Simulation summary

TmAu₃ (Pmmn, no. 59); HSE06+D3; V/N: 18.2 Å³ per atom [measured: volume = 18.83 Å³/atom (diffraction)]
La3CuO2S3 (Pnma); r2SCAN+D3; V/N: 19.0 Å³ per atom [measured: volume = 19.20 Å³/atom (diffraction)]
tetragonal WSi2 (I4/mmm); vdW-DF-cx; V/N: 13.5 Å³ per atom [measured: volume = 13.48 Å³/atom (diffraction)]
alpha-Bi₂O₃ (P2₁/c, no. 14); LDA; V/N: 15.7 Å³ per atom [measured: volume = 16.47 Å³/atom (diffraction)]
AlB2-type TaB2 (P6/mmm); r2SCAN; V/N: 9.1 Å³ per atom [measured: volume = 8.81 Å³/atom (diffraction)]
ScOs₂ (P6₃/mmc, no. 194); PBEsol; V/N: 16.3 Å³ per atom
NaV2O4 (C2/c); BLYP; V/N: 12.4 Å³ per atom [measured: volume = 11.58 Å³/atom (293 K, diffraction)]
Cs₂ZnGe₃S₈ (P2₁/c, no. 14); HSE06+D3 (remark: it relaxed far from the starting structure); V/N: 26.2 Å³ per atom [measured: volume = 27.55 Å³/atom (293 K, diffraction)]
zero-dimensional perovskite Cs₄PbBr₆ (R-3c, no. 167); PBEsol; V/N: 41.6 Å³ per atom [measured: volume = 42.74 Å³/atom (293 K, diffraction)]
Cr₂SiO₄ (Fddd, no. 70); vdW-DF2; V/N: 11.8 Å³ per atom [measured: volume = 10.89 Å³/atom (diffraction)]
spinel Ni₃S₄; revTPSS; V/N: 14.7 Å³ per atom [measured: volume = 15.10 Å³/atom (diffraction)]
PbBiO2Cl (Cmcm); r2SCAN; V/N: 19.7 Å³ per atom [measured: volume = 19.49 Å³/atom (diffraction)]
ZnSeO3 (Pbca); revPBE (remark: it relaxed far from the starting structure); V/N: 17.2 Å³ per atom [measured: volume = 13.40 Å³/atom (diffraction)]
rock-salt ScN (Fm-3m); SCAN; V/N: 11.3 Å³ per atom [measured: volume = 10.94 Å³/atom (diffraction)]
CoSb₃ (Im-3, no. 204); B3LYP; V/N: 24.2 Å³ per atom [measured: volume = 23.69 Å³/atom (diffraction)]
InBr₃ (C2/m, no. 12); r2SCANh; V/N: 33.1 Å³ per atom [measured: volume = 30.33 Å³/atom (diffraction)]
B2 TiOs; r2SCAN+D3; V/N: 14.4 Å³ per atom [measured: volume = 14.61 Å³/atom (diffraction)]
rock salt BaTe; r2SCAN+D4; V/N: 43.5 Å³ per atom [measured: volume = 42.62 Å³/atom (diffraction)]
chalcopyrite CuGaTe₂; r2SCAN; V/N: 27.3 Å³ per atom
Na3VB6O13 (P212121); r2SCAN+rVV10; V/N: 10.3 Å³ per atom [measured: volume = 10.77 Å³/atom (273 K, diffraction)]
B11 TiAg (P4/nmm, no. 129); HSE06+D3; V/N: 16.2 Å³ per atom [measured: TiAg (P4/mmm): volume = 17.17 Å³/atom (diffraction)]
hexagonal CuSe; r2SCANh; V/N: 19.9 Å³ per atom [measured: volume = 19.31 Å³/atom (diffraction)]
GdAgGe (P-62m, no. 189); PBE; V/N: 21.5 Å³ per atom [measured: volume = 20.92 Å³/atom (diffraction)]
SrAuSi₃ (I4mm, no. 107); r2SCAN+D3; V/N: 19.1 Å³ per atom
Zn2GeO4 (R-3); BEEF-vdW; V/N: 14.0 Å³ per atom [measured: volume = 13.41 Å³/atom (diffraction)]
monazite NdPO₄; MS2; V/N: 12.1 Å³ per atom [measured: volume = 12.14 Å³/atom (diffraction)]
TiFe (Pm-3m); MS2; V/N: 12.7 Å³ per atom [measured: volume = 13.18 Å³/atom (diffraction)]
CdIn2S4 (Fd-3m); HSE06; V/N: 23.1 Å³ per atom [measured: volume = 22.48 Å³/atom (diffraction)]
α-Al2O3 (R-3c); MS2; V/N: 8.5 Å³ per atom [measured: volume = 8.50 Å³/atom (diffraction)]
Cs5P5Se12 (P-4); r2SCAN+rVV10; V/N: 32.9 Å³ per atom [measured: volume = 33.46 Å³/atom (292 K, diffraction)]
cubic InAs (F-43m, no. 216); HSEsol; V/N: 27.7 Å³ per atom [measured: volume = 27.79 Å³/atom (diffraction)]
Re2Al (I4/mmm); MS2; V/N: 14.0 Å³ per atom